[r2SCAN+U, Reuss's bound at 300 K] BaNi2Sc8O15 (Cmc21, #36): r2SCAN+U Reuss bulk modulus BR at 300 K = 148.6 GPa
[r2SCAN+U, Reuss's bound at 300 K] V25O32 (P1, #1): r2SCAN+U Reuss bulk modulus BR at 300 K = 171.2 GPa
[r2SCAN+U, Reuss's bound at 300 K] crednerite (CuMnO2): r2SCAN+U Reuss bulk modulus BR at 300 K = 105.3 GPa [lab value: bulk modulus 116 GPa (monoclinic distorted delafossite, powder, synchrotron XRD in diamond anvil cell)]
[r2SCAN+U, Reuss's bound at 300 K] Mg2NiO3 (C2/m, #12): r2SCAN+U Reuss bulk modulus BR at 300 K = 171.7 GPa
[r2SCAN+U, Reuss's bound at 300 K] Na4ZnO3 (Cc, #9): r2SCAN+U Reuss bulk modulus BR at 300 K = 47.7 GPa
[r2SCAN+U, Reuss's bound at 300 K] EuCu3O4 (Pm-3n, #223): r2SCAN+U Reuss bulk modulus BR at 300 K = 156.0 GPa